{"compound": "Nb3V2C2N3", "space_group": "P3m1", "system": "neutral niobium-site vacancy (v_Nb) (site 3 of 3), 40-atom simulation cell, with respect to the elemental phases", "method": "HSE06 hybrid DFT", "remark": "doubtful: it includes the strain energy of another functional's geometry", "formation energy [eV]": 4.1}
{"compound": "Co10Ni3Pt3", "space_group": "Imm2", "method": "EAM (force field)", "shear modulus (Hill average) [GPa]": 57.73, "Young's modulus (Hill average) [GPa]": 156.9, "highest zone-centre vibration of the computed cell [cm⁻¹]": 294.9, "energy of mixing from Co5Pt3 and Co5Ni3 in the Cmmm structure [meV/atom]": -13.89, "Poisson's ratio (Hill average)": 0.359, "longitudinal speed of sound in a polycrystal [km/s]": 4.654}
{"compound": "TaAu2Cu", "space_group": "P4/mmm", "system": "(110) slab, 8.2-Å-thick slab", "method": "MS1", "remark": "doubtful: it includes the strain energy of another functional's geometry", "surface energy [J/m²]": 1.7}
{"compound": "RhCu7", "space_group": "Fm-3m", "system": "neutral rhodium antisite on the copper site (Rh_Cu) (next to 12 Cu), rhodium-rich, 32 atoms/cell", "method": "HSE06 hybrid DFT", "remark": "doubtful: it includes the strain energy of another functional's geometry", "formation energy [eV]": 0.5}
{"compound": "BaIr2Sn2", "space_group": "P4/nmm", "system": "(100) slab, 6.8-Å-thick slab", "method": "r2SCAN meta-GGA", "mean distance to the nearest neighbour [Å]": 2.758, "distance between the film's outermost nuclei [Å]": 4.885, "shortest distance between two atoms [Å]": 2.555}
{"compound": "Y2Pt3PdGe4", "space_group": "C222", "system": "substitutional silver on the platinum site (Ag_Pt) (4-fold site), site fraction 1/9", "method": "SevenNet-0 (machine-learned potential)", "substitution energy [eV]": 1.2}
{"compound": "AgAlSe2", "space_group": "P3m1", "system": "(11-20) slab, 7.4-Å-thick slab", "method": "PBEsol+D3", "ionization potential [eV]": 5.8}
{"compound": "Cd2Zn3S2Se3", "space_group": "R3m", "method": "r2SCAN meta-GGA", "volume [Å³ per atom]": 24}
{"compound": "Ca2Rh4InSb3", "space_group": "C222", "system": "substitutional lead on the antimony site (Pb_Sb) (4-fold site), site fraction 1/9", "method": "N12", "remark": "doubtful: it includes the strain energy of another functional's geometry", "substitution energy [eV]": 1.1}
{"compound": "ZrMnGe", "space_group": "Pnma", "system": "(010) surface, 5.6 Å film", "method": "SCAN+rVV10", "remark": "doubtful", "work function [eV]": 4.2}
{"compound": "Co2AgAl3", "space_group": "P4/mmm", "system": "(110) surface, 6.0 Å film", "method": "r2SCAN meta-GGA", "work function [eV]": 4.8}
{"compound": "MnPt5P", "space_group": "P4/mmm", "method": "HSE06 hybrid DFT", "net magnetic moment [μB per atom]": 0.7, "lab value": "saturation moment per atom = 0.6414 μB (layered tetragonal, single crystal, in a saturating field, 2 K, magnetisation)"}
{"compound": "Ta5Si3", "space_group": "Fmmm", "system": "Sb substituting for Ta (4-fold site), 1 in 20", "method": "r2SCAN+SOC", "remark": "doubtful: it includes the strain energy of another functional's geometry", "substitution energy [eV]": 5.4}
{"compound": "CuAl4", "space_group": "R-3m", "system": "(10-11) slab, 7.3-Å-thick slab", "method": "HISS", "remark": "doubtful: it includes the strain energy of another functional's geometry", "surface energy [J/m²]": 1.0}
{"compound": "LaCoBN", "space_group": "P4/nmm", "system": "(100) slab, 5.5-Å-thick slab", "method": "HSE06 hybrid DFT", "density of states within about 0.2 eV of the Fermi level [states/eV per atom]": 0.206}
{"compound": "InSe2", "system": "neutral selenium-site vacancy (V_Se) (next to 3 In) in a sheet, 24 atoms per supercell", "method": "HSEsol", "computed widest gap near the Fermi level [eV]": 0.335, "computed gap between filled and empty levels [eV]": 0.279, "net spin moment of the cell [μB]": 2, "largest spin moment on one atom [μB]": 0.345}
{"compound": "Pt5Pd2Zn", "space_group": "Pbam", "method": "r2SCAN+rVV10", "density of states within about 0.4 eV of the Fermi level [states/eV per atom]": 1.038}
{"compound": "ordered Cd0.75Hg0.25Se", "space_group": "Pmc21", "system": "neutral mercury antisite on the cadmium site (Hg_Cd) (site 1 of 2), 32-atom simulation cell, with respect to the elemental phases", "method": "r2SCAN meta-GGA", "formation energy [eV]": 1.0}
{"compound": "CaNiIn4", "space_group": "Cmcm", "system": "(110) slab, 4.2-Å-thick slab", "method": "r2SCAN meta-GGA", "mean distance to the nearest neighbour [Å]": 2.662, "distance between the film's outermost nuclei [Å]": 3.071, "shortest distance between two atoms [Å]": 2.527}
{"compound": "Ti2RhPtCu2Al2", "space_group": "P-4m2", "system": "substitutional gallium on the platinum site (Ga_Pt), site fraction 1/4", "method": "vdW-DF-C09", "density of states within about 0.4 eV of the Fermi level [states/eV per atom]": 0.509}
{"compound": "Ni2AuSn", "space_group": "I4/mmm", "system": "(101) slab, 13.2-Å-thick slab", "method": "HSE06 hybrid DFT", "computed band gap [eV]": 0.0}
{"compound": "Ti4SnSiN2", "space_group": "P-6m2", "system": "As substituting for N, 1 in 8", "method": "DFT-LDA", "remark": "doubtful: it includes the strain energy of another functional's geometry", "substitution energy [eV]": 5.1}
{"compound": "SrCu2Sn", "space_group": "P63/mmc", "system": "(11-20) surface, 8.8 Å film", "method": "HSE06 hybrid DFT", "computed band gap [eV]": 0.0}
{"compound": "NaLiTa2Te4", "space_group": "C2/m", "method": "DFT (PBEsol)", "volume [Å³ per atom]": 23}